Computed values

PBEsol+DMFT predicts that Ni2Pd6Fe (Fmmm) has a maximum PM-phase persistent d-shell moment of 2.989 μ_B and a maximum equal-time d-shell moment of 3.106 μ_B.

PBEsol gives MgPb2SeTe2 (I4/mmm) a ΔEf of -0.54 eV/atom.

r2SCAN+SOC predicts that Nb8Sn3AuC4 (Imm2) (at 6 GPa) has a computed electronic band gap of 0.00 eV.

HSE06+D3(BJ) gives Nb3TeSe5 (Cm) a density of states within about 0.2 eV of the Fermi energy of 0.308 states/eV per atom.

r²SCAN gives CuMnLi14O9 (P3) ((0001)-plane biaxial strain: +1%) a mean atomic volume of 9.2 Å3/atom.

mBJ gives ScAgO2 (P63/mmc) (on the lattice of LuAgO2) (remark: doubtful) a hole conductivity effective mass (directional harmonic mean) of 3.342 m_e.

MACE-MPA-0 (machine-learned potential) gives CrNi3 (P63/mmc) (remark: not the ground state) a Voigt–Reuss–Hill shear modulus of 100.3 GPa, a modulus of elasticity (Hill average) of 256.5 GPa, a single-crystal elastic constant C11 of 354.1 GPa, a single-crystal elastic constant C12 of 136.3 GPa, a single-crystal elastic constant C13 of 99.85 GPa and a single-crystal elastic constant C33 of 358.1 GPa.

HSE06 gives Bi2Sb4O8BrCl (I4/mmm) (fixed In2Sb4O8BrCl cell) a CBM effective mass of 0.30 m_e.

rVV10 gives C5H3At2N (Fmm2) (remark: without LO-TO splitting) a maximum zone-center phonon frequency (no LO-TO splitting) of 3121 1/cm.

HSE06 predicts that BiAlTe (Pnma) has a strong-absorption onset (α = 10 μm⁻¹) of 2.156 eV, a R(589 nm) of 38.07 %, an index of refraction at 589 nm of 4.183, an imaginary part of the refractive index at 589 nm of 0.390, an index of refraction at 193 nm of 1.193 and an imaginary part of the refractive index at 193 nm of 2.196.

mBJ predicts that Hg3MgS2Se2 (R3m) ((0001)-plane biaxial strain: +1%) has a computed electronic band gap of 0.63 eV.

In the lab, C7H5F2NO (P21) at ambient pressure shows a volume of 10.34 Å³/atom (123 K, diffraction). LDA gives C7H5F2NO (P2_1) (external pressure of 6 GPa) a mean atomic volume of 7.6 Å3/atom.

MACE-MPA-0 (machine-learned potential) gives Cr6GaGe (Pm-3) (+2.4% biaxial strain in the (001) plane) a mean atomic volume of 12.5 Å3/atom.

LDA predicts that Co3Ru3MoTa (P-4m2) has a density of states within about 0.2 eV of the Fermi energy of 0.947 states/eV per atom.

AM05 predicts that Pd7Ta (I4/mmm) has a computed electronic band gap of 0.00 eV.

MACE-MPA-0 (machine-learned potential) predicts that cubic antiperovskite Sr3SiO has a min. optical phonon freq. at Γ (imag. as negative) of 61.00 1/cm.

PBEsol+D3(BJ) predicts that Sn3Te (P4/mmm) (remark: doubtful) has a density of states within about 0.2 eV of the Fermi energy of 0.491 states/eV per atom and an average Fermi velocity of 7.704 10⁵ m/s.

v2-sregTM predicts that URuGa5 (P4/mmm) (+1.2% shear strain between [110] and [001]) (remark: not the ground state; doubtful: the run may have ended in a false, metastable or unconverged electronic or spin state) has a magnetic moment per atom of 0.27 μ_B/atom.

PET-OMAD-S (machine-learned potential) gives SnAl2Rh2 (P-3m1) (fixed Rh2In2Sn cell) a single-crystal elastic constant C44 of 40.69 GPa, a Poisson's ratio (Voigt–Reuss–Hill average) of 0.301, an aggregate compressional wave velocity VP of 4.373 km s⁻¹, a transverse sound velocity vt of the polycrystalline aggregate of 2.333 km s⁻¹ and a Debye temperature (elastic) of 291.3 K.

HSE06+D3 gives C6H2F4O2 (P2_1/c) a computed electronic band gap of 4.32 eV.

PET-OMAD-S (machine-learned potential) predicts that VTaSi2As2 (P4mm) ((110)-plane biaxial strain: +2.4%) has a total energy per atom referenced to zero strain of 19.24 meV atom⁻¹ and an avg. in-plane stress (+ = tension) of 8.108 GPa.

PBEsol predicts that Sn4GeTe5 (I4) has a ΔEf of -0.24 eV/atom.

PBEsol+D3(BJ) gives H4SnNCl3 (R3) (remark: doubtful: it relaxed to a cell whose proportions differ from the given one's by over 8%) a mean atomic volume of 17.5 Å3/atom.

PBEsol gives orthorhombic UB2C a ΔEf of -0.40 eV/atom.